First-principles data

formula; space group; system; experimental value; method; remark; result
CrN; P-6m2; +2.25% shear strain between [1-100] and [11-20]; -; DFT-LDA; -; "electronic density of states near the Fermi level (within about 0.2 eV) 0.636 states/eV per atom; average vF 3.605 10⁵ m/s; total energy per atom referenced to zero strain 3.497 meV per atom; shear stress 6.494 GPa"
Ba3ZrNb2O9; P-3m1; -; -; MACE-MPA-0 (machine-learned potential); -; E_form -3.05 eV/atom
PbSi3C4; Amm2; Amm2 order; -; DFT (PBEsol); -; atomic volume 12.1 Å³/atom
CsPbBr2Cl; P4/mmm; (100) in-plane biaxial strain of -1.6%; -; DFT (PBEsol); -; "orientationally averaged effective hole mass (harmonic average) 0.133 m₀; total energy per atom referenced to zero strain 4.210 meV per atom; avg. in-plane stress (+ = tension) -1.074 GPa"
Co3PtSi4; R3; -; -; MACE-MPA-0 (machine-learned potential); -; atomic volume 11.7 Å³/atom
KNaNb2O6 (KNN); R3m; +1.2% shear deformation between [0001] and [1-100]; -; r2SCAN meta-GGA; doubtful; orientationally averaged effective hole mass (harmonic average) 1.640 m₀
MnFeNi6; P4/mmm; (001) in-plane biaxial strain of +1.6%; -; DFT (PBE); -; atomic volume 11.4 Å³/atom
α-Si3N4; P31c; -2.4% biaxial strain in the (10-10) plane, other dimensions held; -; MACE-MPA-0 (machine-learned potential); -; "total energy per atom referenced to zero strain 22.25 meV per atom; avg. in-plane stress (+ = tension) -14.63 GPa"
CSi7; Amm2; +1.2% biaxial strain in the (100) plane; -; r2SCAN meta-GGA; -; computed electronic band gap 0.00 eV
Sn2GeC; P-4m2; +2% biaxial strain parallel to (001), zero out-of-plane strain; -; DFT (PBEsol); -; "electronic density of states near the Fermi level (within about 0.2 eV) 0.168 states/eV per atom; average vF 3.636 10⁵ m/s; total energy per atom referenced to zero strain 8.486 meV per atom; avg. in-plane stress (+ = tension) 3.165 GPa"
Hf2S3Se; P3m1; -; -; PBE+D3(BJ); doubtful; electronic density of states near the Fermi level (within about 0.2 eV) 0.112 states/eV per atom
rhombohedral double perovskite Ba2BiTaO6; -; (0001) in-plane biaxial strain of -1%; -; PET-MAD-S 1.6 (machine-learned potential); -; "total energy per atom referenced to zero strain 2.319 meV per atom; avg. in-plane stress (+ = tension) -2.335 GPa"
MnZnSe2; C2/m; -; -; DFT-LDA; doubtful: it includes the strain energy of another functional's geometry; E_form -0.36 eV/atom
rock salt NaCl; -; -; Poisson's ratio = 0.254 (rock salt, 300 K, Hill average of measured single-crystal constants, ultrasonic pulse), longitudinal speed of sound = 4.539 km/s (rock salt, 295 K, Hill average of measured single-crystal constants, ultrasonic pulse), transverse speed of sound = 2.71 km/s (rock salt, 293 K), Debye temperature = 280 K (calorimetric, Debye fit near T = 0.3 theta); DFT (PBE); -; "Poisson's ratio from the Hill-averaged bulk and shear moduli 0.250; longitudinal sound velocity vl (polycrystalline) 4.532 km s⁻¹; polycrystalline shear wave velocity 2.617 km s⁻¹; elastic-constant Debye temperature TD 302.9 K"
ordered HfSi1.5Ge2.5; R3m; -; -; PET-MAD-S 1.6 (machine-learned potential); -; softest optical mode frequency at q = 0 (negative if unstable) -29.79 cm^-1
Au2In; I4/mmm; -; -; PBEsol+D3(BJ); -; electronic density of states near the Fermi level (within about 0.2 eV) 0.290 states/eV per atom
Si4GeC2Sn; Pm; +4.5% biaxial strain in the (100) plane, other dimensions held; -; DFT (PBEsol); -; electronic density of states near the Fermi level (within about 0.2 eV) 0.249 states/eV per atom
ordered Ga0.5Al0.5Sb; R3m; -3% biaxial strain parallel to (0001), zero out-of-plane strain; -; DFT (PBE); -; computed Eg^dir 0.807 eV
GeSi6C6Sn; R3m; uniaxial strain ε = -2% along [11-20]; -; MACE-MPA-0 (machine-learned potential); -; atomic volume 12.3 Å³/atom
ZrGeSi4N8; I-4; -; -; PBE0; -; computed Eg^dir 4.393 eV
Na3ClI2; P-3m1; -; -; GW (G₀W₀@LDA); -; computed Eg^dir 5.218 eV
MoAg; P2_1/m; -; -; PET-OMat-S (machine-learned potential); -; softest optical mode frequency at q = 0 (negative if unstable) 93.94 cm^-1
ordered InP0.5As0.5; P-4m2; -; -; rSCAN; -; computed electronic band gap 0.50 eV
MgSn3O4; Pmm2; at 4.5 GPa; -; rev-vdW-DF2; doubtful: the gap is so narrow that the bands may be inverted; orientationally averaged effective hole mass (harmonic average) 0.543 m₀
ScBi2FeO6; R3; (0001) in-plane biaxial strain of +2.25%; -; DFT (PBEsol); not the ground state; magnetic moment per atom 0.50 μB per atom
cubic zinc telluride; -; (110) in-plane biaxial strain of +0.5%; unstrained ZnTe (F-43m): volume = 28.22 Å³/atom (diffraction); WC; -; atomic volume 29.0 Å³/atom
CdHgSeTe; P3m1; uniaxial strain ε = -1% along [0001]; -; r2SCAN meta-GGA; doubtful: the gap is so narrow that the bands may be crossed or inverted; computed Eg^dir 0.058 eV
IrRhCo2; R-3m; -; -; vdW-DF2; -; computed electronic band gap 0.00 eV
Sb2Ge3O9; -; sheet, +1.5% uniaxial strain in its plane, at right angles to a shortest lattice vector; -; r2SCAN meta-GGA; -; in-plane transverse strain 0.303 %
rock salt tantalum monocarbide; -; -; -; DFT (PBEsol); -; "electronic density of states near the Fermi level (within about 0.2 eV) 0.314 states/eV per atom; average vF 9.617 10⁵ m/s"
TaMoIr3Co3; Amm2; (010) in-plane biaxial strain of +0.75%; -; MACE-MPA-0 (machine-learned potential); -; atomic volume 13.7 Å³/atom
Mg2AgCd; Fm-3m; -; -; r2SCAN meta-GGA; -; "electronic density of states near the Fermi level (within about 0.2 eV) 0.253 states/eV per atom; average vF 13.53 10⁵ m/s"